DFT results

HSE06 hybrid DFT run on Lu3BiO3 (C2/m), Te substituting for Bi, 1 in 4 finished: theoretical largest E_g near the Fermi energy = 0.422 eV, theoretical energy gap between occupied and unoccupied states = 0.000 eV
DFT (PBEsol) run on ordered Al₁.₅Ga₀.₅GeO₅ (Pnn2) finished: hole conductivity effective mass (directional harmonic mean) = 2.927 m₀, median energy of optical transitions = 10.87 eV, energy relative to the composition-weighted average of Ga₂GeO₅ and Al₂GeO₅ in their Pnnm forms = 1.533 meV/atom
r2SCAN+rVV10 run on beta-WB (Cmcm) finished: mean atomic volume = 10.3 Å^3/atom; vs observed: WB (I41/amd): volume 10.27 Å³/atom (diffraction)
SOGGA run on W2Se3Te (Pm), sheet, 1 layer (remark: doubtful) finished: electron affinity χ = 4.91 eV
B3LYP run on In₇Te₁₀ (R32) finished: theoretical largest E_g near the Fermi energy = 1.882 eV, theoretical energy gap between occupied and unoccupied states = 1.882 eV
HSE06 hybrid DFT run on CuAgCdI₄ (C2) finished: calculated density = 5.057 g/cm^3, mean nearest-neighbour distance = 2.703 Å, average nearest-neighbor distance around Ag (CN = 4) = 2.864 Å, average nearest-neighbor distance around Cu (CN = 4) = 2.646 Å
HSE06 hybrid DFT run on Zr₂Pt₃Si₄ (Cmce), (110) surface plane, 10.1 Å thick film finished: theoretical VBM–CBM gap = 0.00 eV
AM05 run on Li₃In₂ (R3̄m), (101̄1) surface plane, 7.8 Å thick film finished: DOS near E_F (about ±0.2 eV) = 0.422 states/eV per atom
CHGNet 0.3.0 (machine-learned potential) run on KH (Fm-3m) finished: shear modulus (VRH average) = 9.06 GPa, modulus of elasticity (Hill average) = 24.24 GPa, elastic stiffness constant C11 = 50.82 GPa, elastic stiffness constant C12 = 11.72 GPa, elastic stiffness constant C44 = 5.11 GPa, Poisson's ratio (Hill) = 0.337
r2SCAN meta-GGA run on Nb₄Sn₃ (I4/mmm), Sn-site Al (AlSn) (14-fold site), substituted fraction x = 1/15 (remark: doubtful) finished: substitution energy = -0.33 eV
r2SCAN meta-GGA run on TiO₂ (P3₁21), O-site Cl (ClO), substituted fraction x = 1/18 finished: cell spin magnetic moment = 0.990 μB, maximum atom-resolved spin moment = 0.323 μB
WC run on Ti₅Rh₄Pt (P4/mmm), (101) surface plane, 11.4 Å thick film finished: theoretical VBM–CBM gap = 0.00 eV
DFT (PBEsol) run on CsRbPtC₂ (P3m1), (112̄0) surface plane, 11.0 Å thick film finished: γ_surf = 0.28 J/m^2
r2SCAN meta-GGA run on ordered In₀.₂Ga₀.₈As₀.₂Sb₀.₈ (R3m), neutral Ga interstitial (Gaᵢ), calculated in a cell of 30 atoms finished: DOS near E_F (about ±0.4 eV) = 0.154 states/eV per atom
HSE06 hybrid DFT run on CaF2-type CoSi₂, Co-site Sn (SnCo), substituted fraction x = 1/8 finished: substitution energy = 3.70 eV
PET-OMat-S (machine-learned potential) run on SnWMoSe₃S₃ (Cm) (remark: doubtful: it includes the strain energy of another functional's geometry) finished: energy relative to the composition-weighted average of SnWMoS₆ and SnWMoSe₆ in their Cm forms = 4.367 meV/atom
DFT-LDA run on CuGeSiP₃ (Cm), (010) surface plane, 3.7 Å thick film finished: ionization energy = 5.42 eV
r2SCAN meta-GGA run on pucherite (BiVO₄), (010) surface plane, 17.8 Å thick film finished: ionization energy = 7.69 eV
DFT (PBEsol) run on Zr₃Ti₂TaN₆ (C2/m) finished: lowest ω_opt(Γ) (< 0 if imaginary) = 129.7 cm^-1
r2SCAN+rVV10 run on MnFe2Rh9 (P4/mmm), neutral Rh vacancy (site 1 of 4), 48-atom cell (remark: not the ground state) finished: DOS near E_F (about ±0.4 eV) = 1.119 states/eV per atom, spin polarization around the Fermi energy = 12.52 %, maximum atom-resolved spin moment = 3.937 μB
mBEEF run on Cu2ZnSiS4 (Pmn21), Zr substituting for Zn, 1 in 4 finished: theoretical largest E_g near the Fermi energy = 1.578 eV, theoretical energy gap between occupied and unoccupied states = 0.311 eV; vs observed: undoped Cu2ZnSiS4 (orthorhombic wurtz-stannite, Pmn21): optical gap 3.25 eV (optical band edge)
DFT (PBEsol) run on TaIr2Cu (I4/mmm), Pd substituting for Ir, 1 in 16 finished: DOS near E_F (about ±0.4 eV) = 0.546 states/eV per atom
DFT (PBEsol) run on Mg5S4Se (I4/mmm) (remark: without LO-TO splitting) finished: highest-frequency Γ mode without LO–TO splitting = 349 cm^-1
vdW-DF-cx run on CaV₂O₅ (P2₁/m), Ca-site Hf (Hf_Ca), substituted fraction x = 1/4 finished: cell spin magnetic moment = 0.077 μB, maximum atom-resolved spin moment = 1.314 μB